{"formula": "inverse spinel magnesium indium sulfide", "sg": "Imma", "xc": "BLYP", "formation energy [eV per atom]": -0.86}
{"formula": "YInO3", "sg": "P63cm", "xc": "DFT-HSE06", "formation energy [eV per atom]": -2.67}
{"formula": "marcasite-type ruthenium diantimonide", "xc": "DFT-HSE06", "formation energy [eV per atom]": -0.44, "lab value": "formation enthalpy = -50.4 kJ/mol (give or take 0.016, by direct synthesis calorimetry)"}
{"formula": "PdPb2", "sg": "I4/mcm", "xc": "revPBE+D3", "formation energy [eV per atom]": -0.18}